First-principles data

Within DFT (PBEsol), the (100) facet of MgCaP (space group I4/mmm, No. 139) (4.1 Å film) is found to have an ionization energy of 3.1 eV.

Cl incorporated on the S sublattice in a sheet of strontium dithionate (SrS2O6) (12.5% Cl) was studied in HISS (remark: doubtful), where its ionization energy equals 7.7 eV.

The (110) facet of Al2NP (space group Pmc21, No. 26) (15.1 Å film) was studied in HLE17, where its ionization energy equals 6.4 eV.

The (001) surface of ScGaO3 (space group C2/c) (5.3 Å film) was studied in DFT (PBEsol), where its ionization energy equals 6.4 eV.

A neutral Sn vacancy in a sheet of LiSnBr3 (20-atom cell) was studied in TASK (remark: doubtful), where its ionization energy equals 6.3 eV.

The (010) surface of YbTaO4 (space group P2/c) (5.3 Å film) was studied in DFT (r2SCAN) (remark: 4f levels left out), where its ionization energy equals 8.1 eV.

Within rev-vdW-DF2, a nanosheet of ordered MoSe1.75S0.25 (space group R3m, No. 160) (1 layer) (remark: doubtful) is found to have an ionization energy of 5.6 eV.

Within DFT-LDA, the (100) facet of ZnCd4S4Te (space group I-4m2, No. 119) (4.1 Å film) is found to have an ionization energy of 5.3 eV.

Within DFT (r2SCAN), the (001) facet of calcium metaplumbate (CaPbO3) (space group Pnma, No. 62) (5.7 Å film) is found to have an ionization energy of 5.6 eV.

Within MS-PBEl, a nanosheet of ZrSeTe (remark: doubtful) is found to have an ionization energy of 4.8 eV.

The (010) surface of Cd3Se2Te (space group Imm2) (6.6 Å film) was studied in r2SCAN+SOC, where its ionization energy equals 5.5 eV.

The (110) surface of HfGeO4 (space group I41/amd) (11.8 Å film) was studied in DFT (r2SCAN), where its ionization energy equals 8.1 eV.

Within DFT (r2SCAN), the (100) surface of CaMgGe (space group Pnma) (7.4 Å film) is found to have an ionization energy of 2.0 eV.

Within DFT-LDA, the (10-10) facet of cesium magnesium tribromide (CsMgBr3) (space group P63/mmc, No. 194) (19.6 Å film) is found to have an ionization energy of 6.0 eV.

The (010) facet of ordered Tl2S0.5Se0.5 (space group C2/m, No. 12) (4.4 Å film) was studied in DFT (r2SCAN), where its ionization energy equals 4.5 eV.

The (110) surface of Al2SiTe (space group I-42d) (10.5 Å film) was studied in r2SCAN+SOC, where its ionization energy equals 5.1 eV.

The (10-10) facet of ThCs2I6 (space group P-3m1, No. 164) (21.7 Å film) was studied in DFT (PBEsol), where its ionization energy equals 5.5 eV.

Within DFT (PBEsol), the (010) surface of RbHS (space group P21/m) (10.1 Å film) is found to have an ionization energy of 4.7 eV.

Within hybrid DFT (HSE06), the (010) surface of HfZr2TiO8 (space group Imm2) (10.1 Å film) (remark: doubtful: a label or description may not fit the structure that was computed) is found to have an ionization energy of 8.2 eV.

Within DFT (r2SCAN), the (001) surface of Pb3S2I2 (space group C2/m) (16.2 Å film) is found to have an ionization energy of 5.7 eV.

A (110)-cut slab of BiCuCa (about 9 Å thick, with Mg for the outermost Ca) was studied in PBEsol+D3(BJ), where its ionization energy equals 3.9 eV.

The (11-20) facet of CdCaPH (space group P63mc, No. 186) (6.3 Å film) was studied in HISS, where its ionization energy equals 5.1 eV.

Experiment gives CdS (P63mc) an ionisation energy of 7.26 eV (photoemission). Within DFT (PBEsol), the (11-20) surface of CdS (space group R3m) (6.2 Å film) is found to have an ionization energy of 6.0 eV.

Within DFT-LDA, the (001) surface of RbInPo (space group Cmcm) (8.3 Å film) is found to have an ionization energy of 3.6 eV.

Within SOGGA, the (100) facet of MgRa2F6 (space group I4/mmm, No. 139) (4.1 Å film) is found to have an ionization energy of 7.8 eV.

A sheet of Bi2S2Se (space group R-3m) (1 layer) was studied in DFT-LDA, where its ionization energy equals 6.5 eV.

The (11-20) surface of LaAlWO6 (space group P312) (7.6 Å film) was studied in HISS+SOC, where its ionization energy equals 8.3 eV.

Within r2SCAN+SOC, the (100) facet of SrTe2 (space group I4/mcm, No. 140) (13.8 Å film) is found to have an ionization energy of 4.7 eV.

Within DFT (PBEsol), the (010) facet of BiInS2 (space group P21/m, No. 11) (11.1 Å film) is found to have an ionization energy of 5.1 eV.

The (10-10) facet of HfK2H6 (space group P-62m, No. 189) (10.9 Å film) was studied in WC, where its ionization energy equals 4.0 eV.

The (100) facet of SnSe3 (space group P21/m, No. 11) (16.8 Å film) was studied in hybrid DFT (HSE06), where its ionization energy equals 4.7 eV.

The (100) surface of MgZn2Te3 (space group I-4m2) (6.5 Å film) was studied in DFT (r2SCAN), where its ionization energy equals 5.6 eV.